Computed values

Calculations on Be2Sn2PAs3 (C2, monoclinic) (biaxially strained by -1.5% in the (001) plane) with HSE06 yield a V/N of 21.0 Å^3/atom. With PBEsol, we obtain for NbW (Cmmm, orthorhombic) (pressurized to 7.5 GPa) a V/N of 16.0 Å^3/atom. Calculations on Ca3CoC4 (C2/m, monoclinic) with r2SCAN yield a V/N of 15.3 Å^3/atom. With vdW-DF2, we obtain for Rb2NaCaF6 (Fm-3m, cubic) (pressurized to 6 GPa) a V/N of 16.1 Å^3/atom. Calculations on LuZnPO (R-3m) with r2SCAN+D3(BJ) yield a V/N of 15.5 Å^3/atom. With r2SCAN, we obtain for CaNiF6 (R-3, rhombohedral) (under uniaxial strain of +1.5% in the [1-100] direction) a V/N of 12.9 Å^3/atom. Calculations on Mo2CoB2 (Immm, orthorhombic) with HISS yield a V/N of 9.8 Å^3/atom. With LDA, we obtain for zinc-blende Si0.5Ge0.5 a V/N of 21.1 Å^3/atom. Calculations on CaBe2P2 (P-3m1, trigonal) with r2SCAN+rVV10 yield a V/N of 16.0 Å^3/atom. Calculations on defect chalcopyrite MnGa2S4 (biaxially strained by +3% in the (001) plane) with SevenNet-0 (machine-learned potential) yield a V/N of 23.1 Å^3/atom. Experiment gives unstrained MnGa2S4 (C2/c) a volume of 20.77 Å³/atom (diffraction). Calculations on ZrNi2As2 (P-3m1, trigonal) with PBEsol yield a V/N of 15.7 Å^3/atom. Calculations on CaPdAlSi2 (I-4m2, tetragonal) with mBEEF yield a V/N of 17.5 Å^3/atom. Calculations on AuSbO2 (P21/m, monoclinic) with HSE06 (remark: doubtful: it relaxed to a cell whose proportions differ from the given one's by over 8%) yield a V/N of 17.3 Å^3/atom. With PBEsol, we obtain for Zn2AsN3 (Cmc21) a V/N of 11.4 Å^3/atom. Calculations on BeCu2SnSeS3 (P1, triclinic) with PBEsol yield a V/N of 18.7 Å^3/atom. Calculations on InAl3Ga2N6 (Cm, monoclinic) with r2SCAN+D3(BJ) yield a V/N of 11.4 Å^3/atom.